formula & space group & case & lab value & functional & cell volume per atom [Å³/atom] \\
\hline
triclinic C$_{31}$H$_{27}$NO & P1 & under biaxial strain of +1.2% in the (100) plane & unstrained C31H27NO (P1): volume = 9.54 Å³/atom (293 K, diffraction) & rVV10 & 9 \\
antiperovskite Ca$_3$SnO & Pm-3m & ε_[111] = -1.5%, uniaxial & unstrained Ca3SnO (Pm-3m): volume = 22.59 Å³/atom (diffraction) & WC & 22 \\